First-principles data

Experiment gives VO2 (P42/mnm) a volume of 9.77 Å³/atom (diffraction). With RPBE, we obtain for rutile vanadium dioxide in #136 an atomic volume of 10.2 Å³/atom.
Calculations on Sn$_8$Sb$_4$BrCl$_3$ in #166 with LDA yield an atomic volume of 28.5 Å³/atom.
With MACE-MPA-0 (machine-learned potential), we obtain for Pr$_2$SnGe$_2$ in #127 an atomic volume of 25.5 Å³/atom.
With SevenNet-0 (machine-learned potential), we obtain for BeZn2SSe2 in P3m1 an atomic volume of 20.6 Å³/atom.
With PET-OMAD-S (machine-learned potential), we obtain for PtCd$_2$ in #225 an atomic volume of 21.2 Å³/atom.
Measurements on MgIn2S4 (Fd-3m) find a volume of 21.80 Å³/atom (diffraction). Calculations on normal spinel magnesium indium sulfide with PBE yield an atomic volume of 23.1 Å³/atom.
With r2SCAN, we obtain for AlZr$_2$NbO$_8$ in #82 an atomic volume of 10.7 Å³/atom.
Calculations on SnPbSi$_4$Ge$_6$ in #21 with PBEsol yield an atomic volume of 23.9 Å³/atom.
Calculations on NiSiAs in #216 with LDA yield an atomic volume of 14.5 Å³/atom.
As measured, CuO (C2/c) has a volume of 10.13 Å³/atom (diffraction). With PBE, we obtain for CuO (cupric oxide) in #131 an atomic volume of 11.2 Å³/atom.
With r2SCAN, we obtain for W$_3$MoRu$_2$ in #38 an atomic volume of 15.2 Å³/atom.
With PET-OMat-S (machine-learned potential), we obtain for MgZn in #38 (remark: doubtful: it relaxed to a cell whose proportions differ from the given one's by over 8%) an atomic volume of 18.3 Å³/atom.
Calculations on In$_3$As$_2$P in #36 with r2SCAN yield an atomic volume of 27.5 Å³/atom.
With PBE+D3(BJ), we obtain for In$_4$S$_3$Te$_3$ in #8 an atomic volume of 26.9 Å³/atom.
With PBEsol, we obtain for CaLaIn$_2$ in #139 an atomic volume of 28.4 Å³/atom.
Calculations on LaEuV$_2$O$_8$ in #119 with PBEsol yield an atomic volume of 14.4 Å³/atom.